Simulation summary

- ilmenite-type MgGeO3 in R-3, at 1.5 GPa: GLLB-SC calculated band gap 6.81 eV [measured: MgGeO3 (Pbca) at ambient pressure: optical gap 5.68 eV (polycrystal, 295 K, diffuse reflectance)]
- ZrSe2 in No. 137: DFT (PBEsol) calculated band gap 0.38 eV [measured: ZrSe2 (P-3m1): band gap 1.2 eV]
- HgCdSe2 in No. 186: PBE+D3(BJ) calculated band gap 0.00 eV
- ScB4Al3N8 in No. 6: HSEsol calculated band gap 3.62 eV
- ScInAlN3 in P3m1, -4.5% uniaxial strain along [1-100]: DFT (PBE) calculated band gap 1.43 eV
- PbBi2Te4, nanosheet: DFT (PBEsol) calculated band gap 0.99 eV
- SnPtS4 in No. 10, +1% biaxial strain in the (100) plane: GW (G0W0@PBE) calculated band gap 1.24 eV
- Sr2PbZrO6 in No. 225: DFT (PBEsol) calculated band gap 2.68 eV
- HfZrNb2O8 in No. 115: DFT (PBE) calculated band gap 0.00 eV
- CsCl-type LuAu, +2% biaxial strain in the (001) plane: LAK calculated band gap 0.00 eV [measured: unstrained LuAu (CsCl type, Pm-3m): band gap 0 eV (a metal, no gap)]
- Ga3AlP2As2 in Fmm2: r²SCAN+D3(BJ) calculated band gap 1.59 eV
- Sr2TiSnO6 in P4/mmm, +3.38% shear strain between [001] and [100]: WC calculated band gap 2.87 eV
- Y3Sc2InN6 in No. 10, +1.5% uniaxial strain along [100]: HSEsol calculated band gap 1.55 eV
- Cs2TaNbO6 in Pmm2, -3.6% biaxial strain in the (001) plane: HSE06@PBE calculated band gap 3.90 eV
- wurtzite AlAs in No. 186: DFT (PBEsol) calculated band gap 1.65 eV [measured: AlAs (cubic, F-43m): band gap 2.16 eV (indirect)]
- Tl5InBi6 in I4/mmm: DFT (PBEsol) calculated band gap 0.00 eV
- hexagonal La2O3, -2% biaxial strain in the (0001) plane: LDA (VWN) calculated band gap 3.69 eV [measured: unstrained La2O3 (P-3m1): band gap 6.0 eV]
- InGaSeTe in No. 187: PBE+D3(BJ) calculated band gap 0.00 eV
- In3AlGa2N6 in No. 157, -3% uniaxial strain along [0001]: PBE0@PBE calculated band gap 2.46 eV
- alpha-V2O5 in Pmmn, at 0.5 GPa: DFT-LDA (remark: doubtful: it relaxed to a cell whose proportions differ from the given one's by over 8%) calculated band gap 1.20 eV [measured: V2O5 (orthorhombic, Pmmn) at ambient pressure: optical gap 2.2 eV (single crystal, optical absorption edge)]
- Ba4HfO6 in No. 167, +1.5% uniaxial strain along [0001]: DFT (PBEsol) calculated band gap 3.14 eV
- CdZn5O6 in No. 8: HSE06@PBE calculated band gap 2.04 eV
- senarmontite (Sb2O3), +1% biaxial strain in the (001) plane: HSE06@PBE calculated band gap 4.09 eV [measured: unstrained Sb2O3 (Fd-3m): optical gap 4.0 eV (roughly, for indirect transitions, at an unstated temperature, by optical measurements)]
- NaSb in No. 14, +1.5% uniaxial strain along [100]: DFT (PBE) calculated band gap 0.35 eV [measured: unstrained NaSb (P21/c): band gap 0.82 eV]
- rock-salt MgS, +3% biaxial strain in the (001) plane, other dimensions held: HSE06@PBE calculated band gap 3.57 eV
- CaCdC2O6 in No. 148: GLLB-SC calculated band gap 6.40 eV
- ScNbN2I2 in P-6m2, -1.5% uniaxial strain along [0001]: PBE+D3(BJ) calculated band gap 0.00 eV
- NaLiC2 in No. 15: HSE06@PBE calculated band gap 4.69 eV
- CdZnSSe in P3m1, +2.4% biaxial strain in the (0001) plane: HSE06@PBE calculated band gap 1.97 eV [measured: Cd0.5Zn0.5S0.5Se0.5 (wurtzite, P63mc): band gap 2.45 eV (film, 300 K, optical transmission)]
- MoZr4N5 in Immm: LDA (VWN) calculated band gap 0.00 eV
- Pb3CGe2 in P3m1: WC calculated band gap 0.00 eV
- GeTi2SnO6 in No. 123: revPBE calculated band gap 1.36 eV